DFT results

[HSE06@PBE] rhombohedral AlGaO3 (space group No. 148): computed band gap Eg = 5.9 eV; vs experimental value: AlGaO3 (alloy, R-3c): band gap = 6.45 eV (film, XPS energy-loss onset)
[HSE06+D4] rhombohedral CuIInP(11-20) (space group No. 160), d_slab = 18.6 Å: computed band gap Eg = 1.8 eV
[DFT (PBE)] tetragonal ordered Sn0.5Ge0.5O2(1 1 0) (space group No. 109), d_slab = 9.4 Å: computed band gap Eg = 1.5 eV
[HSE06@PBE] trigonal Ga5InN6(10-10) (space group No. 157), d_slab = 9.7 Å: computed band gap Eg = 2.6 eV
[DFT (PBEsol)] cubic Al3Rh(1 1 1) (space group No. 221), d_slab = 8.9 Å: computed band gap Eg = 0.0 eV
[BLYP] orthorhombic tridymite (O2Si) (space group No. 20): computed band gap Eg = 5.8 eV; vs experimental value: O2Si (quartz, P3121): band gap = 9.0 eV (approximate)
[PBE+D3(BJ)] ordered Sn0.5Si0.5P, sheet: computed band gap Eg = 1.2 eV
[AM05] orthorhombic As2In3P (space group No. 44): computed band gap Eg = 0.0 eV; vs experimental value: As2In3P (alloy, F-43m): band gap = 0.7 eV (0 K, transmission edge and photoluminescence)
[HSE06@PBE] tetragonal AlAs3In2(1 0 0) (space group No. 119), d_slab = 8.4 Å: computed band gap Eg = 1.6 eV
[DFT (PBEsol)] half-Heusler BiPtSc: computed band gap Eg = 0.0 eV
[PBE+D3] 4H-S2Sn, sheet, 4-layer stack: computed band gap Eg = 1.4 eV; vs experimental value: bulk S2Sn (4-layer polytype, P63mc): band gap = 2.22 eV (optical absorption)
[hybrid DFT (HSE06)] monoclinic BiGe2SbTe5 (space group No. 8): computed band gap Eg = 0.2 eV
[DFT (PBE)] tetragonal Si5Sn(1 0 0) (space group No. 119), 7.9 Å slab, dangling bonds saturated with H: computed band gap Eg = 0.8 eV
[DFT (PBEsol)] HfTi3N2 (space group Amm2), (010) surface, 3.5 Å film: computed band gap Eg = 0.0 eV
[DFT (LDA)] trigonal HfSSe (space group No. 156), sheet, 1-layer slab: computed band gap Eg = 0.6 eV
[HSE06@PBE] F4KY, (11-20) film, approximately 8 Å thick, indexed in the ordered unit cell, with Na on the outermost K sites: computed band gap Eg = 8.5 eV
[hybrid DFT (HSE06)] S3Se2Sn4Te3, sheet: computed band gap Eg = 0.0 eV
[DFT (PBE)] MnVO4 (space group Pmn21), (100) surface, 8.6 Å film: computed band gap Eg = 0.2 eV
[HSE03] tetragonal BLiS2 (space group No. 122): computed band gap Eg = 3.2 eV
[DFT (r2SCAN)] tetragonal Bi2O2Se (space group No. 139): computed band gap Eg = 0.9 eV
[GFN1-xTB (tight binding)] SnGeSi14 (space group Amm2) (remark: doubtful: the gap is so narrow that the bands may be crossed or inverted): computed band gap Eg = 0.1 eV
[hybrid DFT (HSE06)] CuIn2PS2 (space group I-4m2), (100) surface, 4.0 Å film: computed band gap Eg = 1.9 eV
[HSE06@PBE] orthorhombic As3Ga2In(1 0 0) (space group No. 44), d_slab = 8.1 Å: computed band gap Eg = 1.6 eV
[HSE06@PBE] monoclinic ordered Hf0.75Zr0.25Se2 (space group No. 10), sheet, 1-layer slab: computed band gap Eg = 1.2 eV